Crystal & Symmetry & Case & Theory & Remark & Result & experimental value \\
\hline
triclinic AuBr3 & P-1 & pressure: 3 GPa & vdW-DF3-opt1 & - & volume per atom 25.8 Å3/atom & AuBr3 (P21/c) at ambient pressure: volume 30.66 Å³/atom (diffraction) \\
FrLi3S2 & P-3m1 & +1% biaxial strain in the (10-10) plane & DD-PBE0 & - & calculated lowest direct bandgap 5.128 eV & - \\
InGa2P3 & I-4m2 & at 4 GPa & PBEsol & - & lowest zone-centre optic mode frequency (negative when imaginary) 66.27 cm⁻¹; mean κ_lat (T = 300 K) 43.10 W/m·K; κL (⊥ c, 300 K) 49.13 W/m·K; average lattice thermal conductivity of the isotopically pure crystal at 300 K 45.03 W/m·K & - \\
tetragonal Mo3PtRh2 & P4/mmm & same cell size and shape as V3Rh2Pt & HSE06 & - & electronic DOS in a window of about ±0.2 eV centered on the Fermi energy 0.326 states/eV per atom & - \\
Co2Al3 & P-3m1 & - & r²SCAN & - & electronic DOS in a window of about ±0.2 eV centered on the Fermi energy 0.758 states/eV per atom & - \\
MgTe & F-43m & - & optB88-vdW & - & volume per atom 33.9 Å3/atom & MgTe (P63mc): volume 33.00 Å³/atom (diffraction) \\
monoclinic CMo2N3Ta2 & Pm & - & rMS-RPBEl & doubtful: it includes the strain energy of another functional's geometry & E_form -0.56 eV atom⁻¹ & - \\
HfRhPtAl & I-4m2 & - & PBEsol+DMFT & - & largest screened d-shell local moment in the paramagnetic phase 0.023 Bohr magnetons; highest instantaneous on-site magnetic moment of the d electrons 1.187 Bohr magnetons; quasiparticle mass enhancement factor m*/mb 1.035 & - \\
orthorhombic O4Pb3Sr & Cmmm & - & MACE-MPA-0 (machine-learned potential) & - & volume per atom 18.2 Å3/atom & - \\
D019 Ni3Sn & - & +1.2% uniaxial strain parallel to [1-100] & r²SCAN & - & cell length c 4.195 Å; density ρ 9.716 g/cm^3; avg. NN distance rNN 2.535 Å; minimum first-shell distance around Sn 2.614 Å; longest Sn bond length in the first coordination shell 2.646 Å; average lateral strain -0.342 % & unstrained Ni3Sn (DO19, P63/mmc): a = 5.29, c = 4.24 Å \\
tetragonal Na2NiSnTe4 & I-4 & - & PBEsol & - & volume per atom 29.7 Å3/atom & - \\
tetragonal ClLuO4Sb2 & P4/mmm & (100) biaxial strain, ε = +0.8% & r²SCAN & - & volume per atom 15.5 Å3/atom & - \\
B4As3N & P-43m & - & r²SCAN+rVV10 & - & energy of mixing ΔE_mix (reference states: BN and BAs, both in space group F-43m) 477.2 meV per atom & - \\
D03 Fe3Ga & Fm-3m & at 4 GPa & LDA & - & electronic DOS in a window of about ±0.2 eV centered on the Fermi energy 1.019 states/eV per atom; mean Fermi speed 2.035 10⁵ m/s; spin polarization near the Fermi level -0.68 %; maximum atom-resolved spin moment 2.270 Bohr magnetons & Fe3Ga (Fm-3m) at ambient pressure: ordered moment 1.7 μB (for Fe) \\
cubic Hf2PtW & Fm-3m & - & MACE-MPA-0 (machine-learned potential) & - & B0 206 GPa & - \\
tetragonal Be2CdHgTe4 & I-4 & - & PET-OMat-S+D3(BJ) (machine-learned potential) & - & Hill shear modulus 21.80 GPa; Young's modulus (Voigt–Reuss–Hill average) 57.10 GPa; C11 72.12 GPa; C12 41.44 GPa; C13 40.87 GPa; C33 61.56 GPa & - \\